DFT results

PBEsol+DMFT gives VMoS3Se (Pm, No. 6) (on the lattice of HfVS3Se) a largest lasting moment of a d shell in the paramagnet of 0.466 μB, a largest instantaneous moment of a d shell of 1.835 μB and a mass enhancement of the quasiparticles of 1.284.
r2SCAN gives Ti4FeAu3 (P4/mmm) a volume of 15.8 Å³/atom.
MACE-MPA-0 (machine-learned potential) gives NbZr2CrN4 (C2/m, No. 12) a lowest optical phonon at the zone centre (negative if imaginary) of 104.2 cm⁻¹.
r2SCAN predicts that TaW5 (P4/mmm, No. 123) (+2% biaxial strain in the (001) plane) has a volume of 16.6 Å³/atom.
PBEsol predicts that CrCuBaAs2 (I-4m2, No. 119) (spins parallel) has a density of states within about 0.4 eV of the Fermi level of 0.485 states/eV per atom, a spin polarisation near the Fermi level of 72.77 % and a largest spin moment on one atom of 2.627 μB.
HSE06 predicts that AlGaZnSe3Te (P1, No. 1) (remark: doubtful: it includes the strain energy of another functional's geometry) has a formation energy of -0.78 eV/atom.
MACE-MPA-0+D3(BJ) (machine-learned potential) gives Sc4Ca2SrO9 (R32, No. 155) (remark: without LO-TO splitting) a highest zone-center phonon of 724 cm-1.
LDA gives NiB4 (R-3m, No. 166) (+1.6% biaxial strain in the (0001) plane) a density of states within about 0.2 eV of the Fermi level of 0.180 states/eV per atom, an energy relative to the unstrained cell of 4.785 meV/atom and a mean in-plane stress, positive in tension of 6.805 GPa.
r2SCAN gives Ru2MoNb3 (P4/mmm, No. 123) a bulk modulus of 241 GPa.
PBEsol gives Pb4Te3Se (Pm-3m) a density of 8.368 g/cm³, a mean distance to the nearest neighbour of 3.175 Å, a lattice constant a of 6.350 Å and a mean distance from the Pb site to its 6 nearest neighbours of 3.175 Å.
TASK predicts that GaTlF6 (R-3, No. 148) (+1.5% biaxial strain in the (0001) plane) (remark: doubtful) has a hole mass (harmonic mean over directions) of 2.544 m_e.
EAM (force field) predicts that Cu5Pt2Al (C2/m, No. 12) has a lowest optical phonon at the zone centre (negative if imaginary) of 66.68 cm⁻¹.
r2SCAN gives MnIrPt6 (I4/mmm) (+2.4% biaxial strain in the (001) plane, other dimensions held) a density of states within about 0.4 eV of the Fermi level of 1.039 states/eV per atom, a largest spin moment on one atom of 4.340 μB and a mean in-plane stress, positive in tension of 11.86 GPa.
r²SCAN+D3(BJ) predicts that Pt2HfS6 (P-31m, No. 162) has a bulk modulus of 39 GPa.
r2SCAN gives SZO (Cmcm, No. 63) a lattice constant a of 8.184 Å, a lattice constant b of 8.277 Å, a lattice constant c of 8.247 Å, a density of 5.395 g/cm³, a mean distance to the nearest neighbour of 2.197 Å and a shortest distance from Zr to its first shell of neighbours of 2.095 Å. In experiments on SrZrO3 (Pnma), the density is 5.48 g/cm³.
rev-vdW-DF2 predicts that sulphur dioxide (P1, No. 1) has a volume of 17.8 Å³/atom. In experiments on SO2 (Aea2), the volume is 18.45 Å³/atom (143 K, diffraction).
r2SCAN predicts that Ru3Co3Ni (I4mm) (-4.5% biaxial strain in the (001) plane) (remark: doubtful) has a volume of 11.8 Å³/atom.
PBEsol gives PtPd6Cd (P4/mmm) a density of states within about 0.2 eV of the Fermi level of 1.593 states/eV per atom.
r2SCAN predicts that Hf3MoN3 (R3m) has a density of states within about 0.2 eV of the Fermi level of 0.659 states/eV per atom.
EAM (force field) predicts that Co4W3Ta2 (P-3m1, No. 164) has a shear modulus (Hill average) of 64.87 GPa, a Young's modulus (Hill average) of 175.6 GPa, an elastic constant C11 of 315.9 GPa, an elastic constant C12 of 154.3 GPa, an elastic constant C13 of 129.0 GPa and an elastic constant C33 of 344.9 GPa.
r2SCAN predicts that Ru3Si (Fm-3m) has a density of 10.13 g/cm³, a mean distance to the nearest neighbour of 2.603 Å, a lattice constant a of 6.011 Å and a mean distance from the Ru site to its 8 nearest neighbours of 2.603 Å.
r2SCAN gives nickel carbide (P6322, No. 182) (+2.25% biaxial strain in the (10-10) plane) a lattice constant c of 4.375 Å, a density of 8.008 g/cm³, a mean distance to the nearest neighbour of 1.875 Å, a shortest distance from C to its first shell of neighbours of 1.874 Å, a longest distance from C to its first shell of neighbours of 1.894 Å and a strain normal to the (10-10) plane of -2.371 %. As measured, unstrained Ni3C (R-3c) has a density of 7.8 g/cm³.
PBEsol predicts that W2Mn4GeSi (P4/mmm) has a lowest optical phonon at the zone centre (negative if imaginary) of 117.7 cm⁻¹.
HSE06+D3 gives C7H8N4Te (P21, No. 4) (-2% biaxial strain in the (010) plane) a longest distance from C to its first shell of neighbours of 1.416 Å.